CoPt$_3$ [#221], +2% biaxial strain in the (110) plane | r2SCAN (remark: doubtful: the cells may be in different spin or electronic states, so their differences needn't come from the stated change) | mean atomic volume: 14.8 A^3/atom [measured: unstrained CoPt3 (Pm-3m): volume = 14.06 Å³/atom (diffraction)]
FeCo2Se4 [C2/m] | r2SCAN | mean atomic volume: 17.2 A^3/atom